potassium sodium rhodium fluoride (K2NaRhF6) (space group Fm-3m) by r²SCAN -> calculated band gap 2.61 eV
zinc-blende boron phosphide, under uniaxial strain of +1.2% in the [111] direction by GGA-PBE -> calculated band gap 1.23 eV; vs expt.: unstrained BP (F-43m): band gap 2.1 eV
ordered Sc0.5Al0.5N (space group P4/mmm), under uniaxial strain of +1.2% in the [110] direction by GGA-PBEsol -> calculated band gap 0.60 eV
magnesium iron bromide (Mg2FeBr6) (space group Fm-3m) by WC -> calculated band gap 0.00 eV
CsCl-type cesium bromide (space group Pm-3m), under an applied pressure of 2 GPa by PBE0 -> calculated band gap 6.51 eV; vs expt.: CsBr (Pm-3m) at ambient pressure: band gap 7.3 eV
HfZrCN (space group P3m1), in the unit cell of HfNbCN by PW91 -> calculated band gap 0.00 eV
scandium yttrium gallium nitride (ScYGaN3) (space group P3m1), in the unit cell of ScInGaN3 by GGA-PBEsol -> calculated band gap 0.62 eV
ScInN2 (space group P-4m2), +2.4% uniaxial strain along [001] by GW (G0W0@PBEsol) -> calculated band gap 2.05 eV
ordered Sc0.5Ga0.5N (space group R-3m) by GW (G0W0@PBE) -> calculated band gap 2.60 eV
MgCdSe2 (space group P3m1) by HSE06@PBE -> calculated band gap 2.24 eV
Ba (barium) (space group Im-3m), under uniaxial strain of -1.2% in the [111] direction by GGA-PBEsol -> calculated band gap 0.00 eV; vs expt.: unstrained Ba (Im-3m): band gap 0 eV (a metal, no gap)
T2-MgAl2C2 (space group P-3m1), under uniaxial strain of -1% in the [11-20] direction by HSE03 -> calculated band gap 2.31 eV
cubic SrF2 (space group Fm-3m) by GGA-PBE -> calculated band gap 7.06 eV
gallium aluminum arsenide (GaAl2As3) (space group P3m1) by GW (G0W0@PBE) -> calculated band gap 1.82 eV
barium magnesium antimonide (BaMg2Sb2) (space group P-3m1) by SCAN -> calculated band gap 1.13 eV
rock-salt calcium selenide (space group Fm-3m) by WC -> calculated band gap 1.89 eV; vs expt.: band gap 3.85 eV (NaCl type, single crystal, 2 K, indirect, X conduction band to Gamma valence band)
zinc indium aluminum oxide (ZnInAlO4) (space group R3m) by LDA -> calculated band gap 1.85 eV
3C-SiC (space group F-43m), +4.5% uniaxial strain along [111], other dimensions held by HSE -> calculated band gap 2.11 eV; vs expt.: unstrained SiC (3C, F-43m): band gap 2.2 eV (298 K)
hafnium zirconium vanadium nitride (HfZrV2N4) (space group Cmmm), in the unit cell of HfZrTi2N4 by GGA-PBEsol -> calculated band gap 0.00 eV
CaO (calcium oxide), under an applied pressure of 12 GPa by PBE0@PBE -> calculated band gap 6.32 eV; vs expt.: CaO (Fm-3m) at ambient pressure: band gap 7.0 eV
ordered Mg0.5Hg0.5S (space group P-4m2), under uniaxial strain of -1% in the [001] direction by PBE0 -> calculated band gap 2.86 eV
hexagonal lithium phosphide (space group P63/mmc) by GW (G0W0@PBEsol) -> calculated band gap 1.47 eV
Al2BAs3 (space group P3m1), +1.2% shear strain between [1-100] and [0001] by PBEsol+D3(BJ) -> calculated band gap 0.45 eV
LaRuGa intermetallic (space group P4/nmm) by GGA-PBEsol -> calculated band gap 0.00 eV
indium aluminum arsenide (InAl2As3) (space group Imm2) by GLLB-SC -> calculated band gap 2.10 eV
AlB2-type VB2 (space group P6/mmm), +1.5% uniaxial strain along [11-20] by GGA-PBE -> calculated band gap 0.00 eV; vs expt.: unstrained VB2 (P6/mmm): band gap 0 eV (a metal, no gap)
RuSiO4 (space group I41md) by LDA -> calculated band gap 0.00 eV
cubic cesium silver antimony chloride, under an applied pressure of 4 GPa by PW91 -> calculated band gap 1.08 eV
In2Cu intermetallic (space group P-3m1) by LDA -> calculated band gap 0.00 eV
wurtzite GaN (space group P63mc) by LDA -> calculated band gap 1.94 eV; vs expt.: band gap 3.36 eV (300 K, direct)
PbF2 (space group Fm-3m), at 15 GPa by PBE0@PBE -> calculated band gap 6.22 eV; vs expt.: PbF2 (cubic, Fm-3m) at ambient pressure: band gap 5.0 eV
lanthanum yttrium ruthenium silicide (LaYRu4Si4) (space group Cmmm) by LDA -> calculated band gap 0.00 eV